formula  symmetry  case  method  remark  result  measured
LaYCuZn  #216  lattice parameters set to LaYAgZn values  HSE06  -  minimum optical phonon frequency ω$_{min}$ at the Γ point (imaginary modes negative) 61.30 1/cm  -
LiBa$_2$AgSb$_2$  #187  -  vdW-DF-cx  -  minimum optical phonon frequency ω$_{min}$ at the Γ point (imaginary modes negative) 50.09 1/cm  -
HgPb3Se3Te  R3m  at 2 GPa  PBEsol  -  minimum optical phonon frequency ω$_{min}$ at the Γ point (imaginary modes negative) 23.10 1/cm  -
ordered Mg$_{0.5}$Cd$_{0.5}$Se  #160  -  PBEsol  -  minimum optical phonon frequency ω$_{min}$ at the Γ point (imaginary modes negative) 43.58 1/cm  -
Mo$_3$Mn  #65  -  HSE03  doubtful  minimum optical phonon frequency ω$_{min}$ at the Γ point (imaginary modes negative) 82.27 1/cm  -
AlYO3  P21/m  -  r²SCAN  -  minimum optical phonon frequency ω$_{min}$ at the Γ point (imaginary modes negative) -300.1 1/cm; ⟨ε$_∞$⟩ 3.379; direction-averaged n(0) 1.838  AlYO3 (Pnma): refractive index = 1.95 (298 K, Ce-activated); AlYO3 (orthorhombic distorted perovskite (Pbnm), Pnma): electronic permittivity = 3.7 (single crystal, along c, 300 K, spectroscopic ellipsometry)
CaScCu$_2$Si$_2$  #164  -  SevenNet-0 (machine-learned potential)  -  minimum optical phonon frequency ω$_{min}$ at the Γ point (imaginary modes negative) 105.6 1/cm  -
Ba$_2$HgTe$_2$F$_2$  #115  -  PBEsol+D3  -  minimum optical phonon frequency ω$_{min}$ at the Γ point (imaginary modes negative) 40.42 1/cm  -
Al4N3P  P3m1  -  HSE06  -  minimum optical phonon frequency ω$_{min}$ at the Γ point (imaginary modes negative) 107.8 1/cm  -
Mn$_2$FeAl  #216  -  PET-OMat-S (machine-learned potential)  -  minimum optical phonon frequency ω$_{min}$ at the Γ point (imaginary modes negative) 207.6 1/cm  -
Ga$_2$GeSe  #122  external pressure of 4 GPa  PET-OMat-S (machine-learned potential)  -  minimum optical phonon frequency ω$_{min}$ at the Γ point (imaginary modes negative) 60.08 1/cm  -
Ga5Al2As4Sb3  R3m  -  SevenNet-0 (machine-learned potential)  -  minimum optical phonon frequency ω$_{min}$ at the Γ point (imaginary modes negative) 22.56 1/cm  -
KAuSe$_2$  #127  (100) biaxial strain, ε = -3%  BEEF-vdW  -  minimum optical phonon frequency ω$_{min}$ at the Γ point (imaginary modes negative) 21.92 1/cm  -
Pt$_7$Ag  #225  -  PET-OMat-S (machine-learned potential)  -  minimum optical phonon frequency ω$_{min}$ at the Γ point (imaginary modes negative) 80.36 1/cm  -
Ni$_2$As  #225  -  GAM  -  minimum optical phonon frequency ω$_{min}$ at the Γ point (imaginary modes negative) 191.7 1/cm  -
TiSe$_2$  #186  (0001) biaxial strain, ε = +1.6%  r2SCAN+D3(BJ)  -  minimum optical phonon frequency ω$_{min}$ at the Γ point (imaginary modes negative) 22.22 1/cm  -
In$_2$S  #63  -  PBEsol  -  minimum optical phonon frequency ω$_{min}$ at the Γ point (imaginary modes negative) 25.82 1/cm  -
SrPd2As2  I4/mmm  on the lattice of SrCo2As2  PET-OMat-S (machine-learned potential)  -  minimum optical phonon frequency ω$_{min}$ at the Γ point (imaginary modes negative) 58.18 1/cm  -
ordered Si$_{0.5}$Ge$_{0.5}$O$_2$  #9  (001) biaxial strain, ε = +1.6%  PBEsol  -  minimum optical phonon frequency ω$_{min}$ at the Γ point (imaginary modes negative) 33.28 1/cm; ⟨ε$_∞$⟩ 2.455; direction-averaged n(0) 1.567  -
ordered RbBr$_{0.5}$I$_{0.5}$  #166  -  optB88-vdW  -  minimum optical phonon frequency ω$_{min}$ at the Γ point (imaginary modes negative) 63.66 1/cm  -
Hf$_3$SiC  #221  -  HSE06  -  minimum optical phonon frequency ω$_{min}$ at the Γ point (imaginary modes negative) -80.37 1/cm  -
GaAl2B2N5  R3m  -  r²SCAN  -  minimum optical phonon frequency ω$_{min}$ at the Γ point (imaginary modes negative) 116.9 1/cm  -
ordered In$_{0.8}$Ga$_{0.2}$As$_{0.4}$Sb$_{0.6}$  #160  -  r²SCAN  -  minimum optical phonon frequency ω$_{min}$ at the Γ point (imaginary modes negative) 27.63 1/cm  -
ZnMoN2  P63/mmc  -  PBEsol+U  -  minimum optical phonon frequency ω$_{min}$ at the Γ point (imaginary modes negative) 85.07 1/cm  -
LaPt$_2$GaGe  #107  -  PET-OMAD-S (machine-learned potential)  -  minimum optical phonon frequency ω$_{min}$ at the Γ point (imaginary modes negative) 64.41 1/cm  -
Ta10MoW  C2/m  -  r²SCAN  -  minimum optical phonon frequency ω$_{min}$ at the Γ point (imaginary modes negative) 67.57 1/cm  -
Cs$_2$HgGeSe$_4$  #121  -2.4% [110] uniaxial strain  PBEsol  -  minimum optical phonon frequency ω$_{min}$ at the Γ point (imaginary modes negative) 34.49 1/cm; ⟨ε$_∞$⟩ 5.969; direction-averaged n(0) 2.443  -
Ti$_2$Ru$_3$Al  #123  -  HSE06  -  minimum optical phonon frequency ω$_{min}$ at the Γ point (imaginary modes negative) 122.3 1/cm  -
MgIrGa  #107  (001) biaxial strain, ε = +2%  HSE06  -  minimum optical phonon frequency ω$_{min}$ at the Γ point (imaginary modes negative) 160.5 1/cm  -
Ti$_2$Cr  #63  uniaxial [010] strain of +2.4%, laterally clamped  PBEsol  -  minimum optical phonon frequency ω$_{min}$ at the Γ point (imaginary modes negative) 116.5 1/cm  -
Pb$_2$Sn$_2$MgTe$_5$  #160  -  PBEsol  -  minimum optical phonon frequency ω$_{min}$ at the Γ point (imaginary modes negative) 35.93 1/cm  -
Pt$_5$Pb  #65  lattice parameters set to Pt$_5$Ga values  r²SCAN  -  minimum optical phonon frequency ω$_{min}$ at the Γ point (imaginary modes negative) 92.93 1/cm  -